Simulation summary

crystal  space group  case  lab value  method  atomic volume [Å³/atom]
CuHg<sub>2</sub>AlTe<sub>4</sub>  Cm  -  -  GGA-PBEsol  30
hexagonal BaBr<sub>2</sub>  -  -1.5% [1-100] uniaxial strain  unstrained BaBr2 (Pnma): volume 33.90 Å³/atom (diffraction)  TM  33
BaPdPO<sub>6</sub>  P312  -  -  rMS-RPBEl  14
SrCaIr<sub>2</sub>Fe<sub>2</sub>Ge<sub>4</sub>  C222  -  -  r²SCAN  18
VTa3CN3  P3m1  -  -  LDA  10
C11b MoGe<sub>2</sub>  -  -3.6% [100] uniaxial strain  unstrained MoGe2 (Pnma): volume 15.65 Å³/atom (diffraction)  r²SCAN  15
VWSe<sub>3</sub>Te  P3m1  -  -  r²SCAN+rVV10  22
WNi<sub>6</sub>Sn  P4/mmm  -  -  PET-OMat-S (machine-learned potential)  12
CaLa  P4/nmm  -  -  LDA  35
Ca<sub>3</sub>MoO<sub>6</sub>  C2/m  -  -  vdW-DF3-opt1  13
Ta<sub>2</sub>TiN<sub>3</sub>  Cm  -  -  HSE06  10
Ti<sub>2</sub>GaN  R-3m  pressure: 10 GPa  -  HSE06  12
LaAuZn3  I4mm  -  -  PET-OMAD-S (machine-learned potential)  19
SiTe<sub>2</sub>  Ibam  -  -  LDA  31
Y2SSeH2  P-3m1  -  -  MACE-MPA-0+D3(BJ) (machine-learned potential)  16
In<sub>6</sub>PAs<sub>3</sub>Sb<sub>2</sub>  P-4m2  -  -  PET-OMat-S (machine-learned potential)  31